PET-OMAD-S (machine-learned potential) run on MoZrN2 (space group P-6m2) (remark: without LO-TO splitting) finished: highest zone-center phonon frequency = 575 cm⁻¹
DFT-LDA run on AuBr (space group P4_2/ncm) finished: computed band gap = 1.36 eV
MACE-MPA-0 (machine-learned potential) run on Ti2LuKO6 (space group Amm2) finished: volume = 12.1 Å³ per atom
GW (G0W0 from PBEsol) run on ordered In0.5Al0.5P (space group P-4m2) finished: computed smallest direct gap = 2.451 eV [measured: In0.5Al0.5P (zincblende random alloy, F-43m): smallest direct gap 2.6 eV (film, low-temperature optical absorption)]
GGA-PBEsol run on ordered Mg0.25Zn0.75O (space group P3m1), uniaxial strain ε = +2% along [0001] (remark: doubtful: the differences between the cells may be largely numerical noise or rounding) finished: hole mass (harmonic mean over directions) = 0.614 m_e
PET-OMat-S (machine-learned potential) run on WVCN (space group P2/m) finished: formation energy = -0.42 eV per atom
MACE-MPA-0 (machine-learned potential) run on ordered W0.75Mo0.25Si2 (space group C2/m), (001) in-plane biaxial strain of +3% finished: volume = 14.1 Å³ per atom
DFT-LDA run on WS2 (space group P6_3/mmc), +2.4% biaxial strain parallel to (0001), zero out-of-plane strain (remark: without LO-TO splitting) finished: highest zone-center phonon frequency = 432 cm⁻¹ [measured: WS2 (P63/mmc): highest zone-centre phonon 438 cm⁻¹ (at 300 K, by infrared reflectance, on a pressed pellet)]
r2SCAN meta-GGA run on ordered BaZr0.5Ti0.5O3 (space group P4/mmm), uniaxial strain ε = +1.6% along [110] finished: volume = 14.0 Å³ per atom
WC run on Pt4Pd (space group R-3m), +1.6% biaxial strain in the (0001) plane finished: density of states within about 0.2 eV of the Fermi level = 1.887 states/eV per atom
rSCAN run on KNaVF6 (space group F-43m), +2% biaxial strain in the (001) plane, other dimensions held finished: net magnetic moment = 0.11 μB per atom
r2SCAN meta-GGA run on Mo3Si (space group Fm-3m) finished: density of states within about 0.2 eV of the Fermi level = 0.664 states/eV per atom, mean Fermi velocity = 4.850 10⁵ m/s
GGA-PBEsol run on orthorhombic ZrSrO3 (space group Pnma), uniaxial strain ε = +0.75% along [010] finished: longest distance from Zr to its first shell of neighbours = 2.104 Å, mean transverse strain = -0.190 %
optB88-vdW run on TaMoS4 (space group P-6m2) finished: lowest optical phonon at the zone centre (negative if imaginary) = 26.82 cm⁻¹
PET-OMAD-S (machine-learned potential) run on Nb5Hf2N7 (space group C2/m) (remark: without LO-TO splitting) finished: highest zone-center phonon frequency = 620 cm⁻¹
PBE+D3(BJ) run on HfSSe (space group P3m1) finished: density = 7.009 g/cm³, mean distance to the nearest neighbour = 2.579 Å, lattice constant a = 3.655 Å, lattice constant c = 5.928 Å, mean distance from the Hf site to its 6 nearest neighbours = 2.601 Å
SCAN run on NbZrHf2O8 (space group P2) (remark: doubtful) finished: density of states within about 0.4 eV of the Fermi level = 0.324 states/eV per atom
PBE+D3(BJ) run on beta-K2SO4-type Ba2SiO4 finished: computed band gap = 4.95 eV
LDA (VWN) run on CaZrO3 (space group P3m1), -2% biaxial strain in the (0001) plane finished: computed band gap = 3.54 eV
GGA-PBE run on AlBiO3 (space group R-3c) finished: computed smallest direct gap = 2.738 eV
r2SCAN meta-GGA run on rutile MgF2 (space group P42/mnm) finished: melting point = 1514 K [measured: melting point 1266 °C]
GGA-PBE run on B2 RhFe finished: elastic constant C12 = 165.1 GPa, elastic constant C44 = 110.4 GPa, largest spin moment on one atom = 3.265 μB, Poisson's ratio (Hill average) = 0.322, longitudinal speed of sound in a polycrystal = 5.608 km/s, transverse speed of sound in a polycrystal = 2.872 km/s [measured: ordered moment 3.3 μB (CsCl type, for Fe, antiferromagnetic phase, neutron diffraction)]
GGA-PBEsol run on WC-type MoN (space group P-6m2) finished: density of states within about 0.2 eV of the Fermi level = 0.533 states/eV per atom, mean Fermi velocity = 6.389 10⁵ m/s
GGA-PBEsol run on Pb3CaS2Se2 (space group R-3m) finished: formation energy = -0.92 eV per atom